- strontium zirconate (SrZrO3) (Pnma), (100) slab: r²SCAN (remark: on (100), nearest to O) activation barrier Ea for dissociative adsorption of H2(g) calculated with the r2SCAN functional 0.13 eV, H2 dissociation barrier relative to the adsorbed molecule at the r2SCAN level 0.25 eV, H2 dissociation TS energy (r2SCAN) 0.13 eV
- CaF2 (Pnma): HSE computed direct gap Eg^dir 10.02 eV [expt.: CaF2 (Fm-3m): smallest direct gap = 12.1 eV (far-UV reflectance)]
- CuGeB6 (Cmce): r²SCAN E_form 0.08 eV per atom
- ScNi (Pnma), (210) surface, no spin: r²SCAN surface energy γ 1.46 J m⁻²
- Be15Co8Ti6 (110) surface (Fm-3m): r²SCAN surface energy γ 2.51 J m⁻²
- Sr20O35As8 (P1): HSEsol density 4.57 g/cm³, decomposition energy ΔEd (compound minus competing phases) 50 meV/atom
- barium metatantalate (BaTa2O6) (Pmma): DD-r²SCANH with spin-orbit coupling Eg^dir − Eg (DD-r2SCANH) 0.56 eV
- MgFrSb (Pnma): r²SCAN density 4.49 g/cm³, decomposition energy ΔEd (compound minus competing phases) 114 meV/atom
- Fe5As4 (I4/m): r²SCAN maximum local moment m_max 2.98 μB, Js 1.00 T, modulus of the electron spin polarization P(EF) 12 %, energy of the lowest non-ferromagnetic order relative to the ferromagnetic state 6 meV per magnetic atom
- Sc2ZrO (Cmmm): r²SCAN density 4.65 g/cm³, decomposition energy ΔEd (compound minus competing phases) 40 meV/atom, E_coh 5.72 eV per atom, N(EF) 0.89 per eV per atom
- MnZnO3 (R-3): r²SCAN average volume per atom 9.7 Å^3/atom
- BiRh2Te (P-6m2): r²SCAN magnetic moment per atom 0.00 μ_B/atom
- Ba2HfO4 (I4/mmm): an estimate of Ce³⁺'s light (r²SCAN+U ΔSCF and a learned potential's force constants) estimated ΔE_Stokes(Ce³⁺) 0.39 eV, estimated spectral width of each of the two luminescence bands of trivalent cerium at 300 K 253 meV
- GaLa2N3 (C2/c): DD-RSH-CAM bandgap calculated with the DD-RSH-CAM functional 2.74 eV
- CaBa2H6 (Cmce): r²SCAN magnetic moment per atom 0.00 μ_B/atom
- Zr4O2N3 (P6_3/mmc): r²SCAN density 6.53 g/cm³, E_coh 7.11 eV per atom, N(EF) 0.216 per eV per atom
- Heusler Co2ZrSn (Fm-3m): r²SCAN density 8.87 g/cm³, decomposition energy ΔEd (compound minus competing phases) -39 meV/atom, E_coh 4.97 eV per atom, N(EF) 0.19 per eV per atom [expt.: density = 8.99 g/cm³ (AlCu2Mn type, X-ray density)]
- Co4Mn3Ge6 (Cmm2): r²SCAN maximum local moment m_max 4.00 μB, Js 0.70 T, modulus of the electron spin polarization P(EF) 16 %, energy of the lowest non-ferromagnetic order relative to the ferromagnetic state 8 meV per magnetic atom
- Ga6InCu4Ni4Nb (P-43m): r²SCAN+rVV10 bulk modulus 153 GPa
- In16HgGe7S32 (C2/m): r²SCANh computed E_gap 1.46 eV
- MoNaAs (R-3): r²SCAN+rVV10 E_form -0.36 eV per atom
- ThSb3N (P4/nmm): GGA-PBEsol bulk modulus 81 GPa
- RaB2O4 (C2/m): HSE computed E_gap 6.47 eV
- TiZr2Pb3O12 (P2/c): HSE computed E_gap 1.90 eV
- KCa2LaFe2O9Te (P2_1): r²SCAN maximum local moment m_max 3.68 μB, Js 0.00 T, energy of the lowest non-ferromagnetic order relative to the ferromagnetic state -277 meV per magnetic atom
- InY2N (Cmcm), neutral indium-site vacancy, In-rich: r²SCAN defect formation enthalpy ΔHf 1.94 eV
- AlCuCo2 (I4/mmm): r²SCAN E_form -0.12 eV per atom
- InPt2Ba5 (I4/mcm): r²SCAN magnetic moment per atom 0.03 μ_B/atom
- LiAs3O8 (101) surface (P2_1/c): r²SCAN IP 8.68 eV
- LiAl2AsS2 (I-4m2), (001) surface: r²SCAN+rVV10 (remark: may be polar) surface energy γ 1.42 J m⁻²
- Cu2W3SiC (211) surface (Fd-3m): r²SCAN surface energy γ 2.90 J m⁻²
- HgZn2Be2S5 (Cmc21): r²SCAN+rVV10 E_form -0.91 eV per atom